vdW-DF3-opt2 gives C40 vanadium disilicide (space group P6<sub>4</sub>22) a magnetic moment of 0.00 μ_B/atom.
B3LYP predicts that Bi<sub>4</sub>Pd<sub>3</sub>Ce<sub>3</sub> (space group I-43d) has a magnetic moment of 0.06 μ_B/atom.
PBE+D3 gives alpha-manganic oxide (space group Pbca) (remark: D3 may have made this false; in its own antiferromagnetic order) a magnetic moment of 0.00 μ_B/atom.
In experiments on HgCr2Se4 (Fd-3m), the net moment is 0.857 μB/atom (give or take 0.1, at 2 K, by magnetometry, on a single crystal). vdW-DF2 gives spinel mercury chromium selenide a magnetic moment of 0.86 μ_B/atom.
In the lab, V2MnO4 (Fd-3m) shows a saturation moment per atom of 0.3 μB (spinel, 4.2 K). r2SCAN+D4 gives spinel V<sub>2</sub>MnO<sub>4</sub> a magnetic moment of 0.43 μ_B/atom.
HSE06+D3 gives chromium germanium carbide MAX phase (space group P6<sub>3</sub>/mmc) (remark: in its own antiferromagnetic order) a magnetic moment of 0.00 μ_B/atom.
Experimentally, Mn3Ge (D0_22, I4/mmm) has a saturation moment per atom of 0.23 μB (298 K, composition Mn3.4Ge). r2SCAN+rVV10 predicts that hexagonal Mn<sub>3</sub>Ge has a magnetic moment of 0.64 μ_B/atom.
PBE+D3 gives Sr (space group Fm-3m) a magnetic moment of 0.00 μ_B/atom.
rev-vdW-DF2 gives Ir<sub>2</sub>EuSi<sub>2</sub> (space group I4/mmm) a magnetic moment of 1.35 μ_B/atom.
DFT-HSE06 gives monoclinic double perovskite NbYbSr<sub>2</sub>O<sub>6</sub> (remark: in its own antiferromagnetic order) a magnetic moment of 0.00 μ_B/atom.
When Co (P63/mmc) is measured, the saturation moment per atom is 1.72 μB (single crystal, Magnetization curves down to 2.4 K). r2SCAN+D3 gives hcp cobalt metal (space group P6<sub>3</sub>/mmc) a magnetic moment of 1.74 μ_B/atom.
vdW-DF2 gives SmCrO3 (space group Pnma) (remark: in its own antiferromagnetic order; 4f moments left out) a magnetic moment of 0.00 μ_B/atom.
HSE06+D3 predicts that Ce<sub>15</sub>B<sub>8</sub>N<sub>25</sub> (space group R-3c) has a magnetic moment of 0.19 μ_B/atom.
r2SCANh gives C15 Co<sub>2</sub>Zr a magnetic moment of 0.68 μ_B/atom.
r2SCAN0 gives chromous orthosilicate (Cr<sub>2</sub>SiO<sub>4</sub>) (space group Fddd) (remark: in its own antiferromagnetic order) a magnetic moment of 0.00 μ_B/atom.
optB88-vdW predicts that RbOs2O6 (space group Fd-3m) has a magnetic moment of 0.00 μ_B/atom.